Simulation summary

KPuO4 (space group C2/c); r2SCAN+U; calculated least direct gap 2.03 eV; calculated band gap with spin-orbit coupling 1.37 eV
Ba3As4 (space group Fdd2); HSE06; calculated least direct gap 1.01 eV; calculated band gap with spin-orbit coupling 1.00 eV
T-YNbO4; GW (G0W0 from r2SCAN); calculated least direct gap 6.18 eV; quasiparticle weight at valence top 0.77; quasiparticle weight at conduction bottom 0.80; calculated band gap with spin-orbit coupling 6.01 eV; calculated least direct gap with spin-orbit coupling 6.18 eV [expt.: YNbO4 (C2/c): band gap = 4.1 eV (powder, absorption edge and luminescence excitation), optical gap = 4.4 eV (luminescence excitation spectrum)]
Li3PtRh3O8 (space group R-3m); HSE06; calculated least direct gap 3.29 eV; calculated band gap with spin-orbit coupling 3.33 eV; calculated least direct gap with spin-orbit coupling 3.33 eV
C16H16Se2 (space group P21/c); HSE06; calculated least direct gap 4.23 eV; calculated band gap with spin-orbit coupling 4.22 eV
KNaLaBiO5 (space group P4/nmm); HSE06; calculated least direct gap 2.75 eV; calculated band gap with spin-orbit coupling 2.76 eV; calculated least direct gap with spin-orbit coupling 2.76 eV
NaLiZnH4 (space group Cmcm); HSE06; calculated least direct gap 4.70 eV; calculated band gap with spin-orbit coupling 4.70 eV
Eu2Co(SO4)2(TeO3)2 (space group P-1); HSE06; calculated least direct gap 1.40 eV